Simulation summary

## Ni2GeSi in Pmn21, +1% biaxial strain in the (010) plane
vdW-DF-C09 results
average volume per atom: 12.8 A^3/atom

## CSiO4 in P-6m2
LDA results
average volume per atom: 13.1 A^3/atom

## RuFe2Ni in P4/mmm
PBE results
average volume per atom: 12.4 A^3/atom

## MoAl5 in P6322, -1% uniaxial strain along [0001]
PBEsol results
average volume per atom: 15.0 A^3/atom
experiment: unstrained MoAl5 (P6322): volume = 15.43 Å³/atom (diffraction)